DFT results

According to PBEsol, K3RbMgAs2 (space group R3m) has a mean electron mass of 0.18 m_e.
At the MS-B86bl level, CuIrSn4 (space group P4/mmm, #123) shows a density of states within about 0.2 eV of the Fermi level of 0.353 states/eV per atom.
According to PBEsol, Al3YZn2 (space group P6/mmm, #191) (remark: without LO-TO splitting) has a top optical phonon of 413 cm-1.
At the PBEsol+SOC level, PRhZr (space group F-43m, #216) shows an energy of formation of -1.08 eV/atom.
At the PET-MAD-S 1.6 (machine-learned potential) level, ClF2Na3 (space group P-3m1, #164) (remark: without LO-TO splitting) shows a top optical phonon of 320 cm-1.
According to PET-OMAD-S (machine-learned potential), Ag3NaSe4Zr (space group P-43m, #215) (+1% equibiaxial strain in (111)) has an energy relative to the unstrained cell of 0.493 meV/atom and a mean in-plane stress, positive in tension of 0.284 GPa.
At the rVV10 level, Se2VZn (space group P-4m2, #115) shows a density of states within about 0.4 eV of the Fermi level of 0.651 states/eV per atom, a shear modulus (Hill average) of 12.70 GPa, a Young's modulus (Hill average) of 31.90 GPa, an elastic constant C11 of 40.67 GPa, an elastic constant C12 of 9.45 GPa and an elastic constant C13 of 17.04 GPa.
At the SevenNet-l3i5 (machine-learned potential) level, AlCuGaNi (space group F-43m, #216) shows a lowest optical phonon at the zone centre (negative if imaginary) of 117.0 cm⁻¹.
According to PBEsol+D3(BJ)-ATM, Br4Cu2Zn (space group P-42m, #111) has an energy of formation of -0.67 eV/atom.
At the LDA level, AuNiSb (space group F-43m, #216) shows a density of states within about 0.2 eV of the Fermi level of 0.508 states/eV per atom and a mean Fermi velocity of 7.723 10⁵ m/s.
According to r2SCAN, Y3Zr (space group Pm-3m, #221) has an energy of formation of 0.14 eV/atom.
At the HSE06 level, InSiTe3 (space group C2/m, #12) shows a calculated band gap of 1.11 eV.
At the r2SCAN+SOC level, Pt2CoAl3 (space group P4/mmm) (-1.5% uniaxial strain along [110]) shows a density of states within about 0.2 eV of the Fermi level of 0.379 states/eV per atom, an energy relative to the unstrained cell of 1.915 meV/atom and a uniaxial stress, positive in tension of -3.010 GPa.
According to PBEsol, Ag6AlBa2Ga3 (space group P-6m2, #187) has a density of 7.569 g/cm³, a mean distance to the nearest neighbour of 2.820 Å, a lattice constant a of 5.897 Å, a lattice constant c of 8.435 Å and a mean distance from the Ba site to its 18 nearest neighbours of 3.552 Å.
According to PBEsol, CaWO4 (space group I41/a) (-3% uniaxial strain along [001]) (remark: without LO-TO splitting) has a top optical phonon of 907 cm-1. As measured, unstrained CaWO4 (I41/a) has a highest zone-centre phonon of 911 cm⁻¹ (room-temperature Raman scattering).
According to LAK, AlN3ScY (space group P3m1, #156) (remark: without LO-TO splitting) has a top optical phonon of 681 cm-1.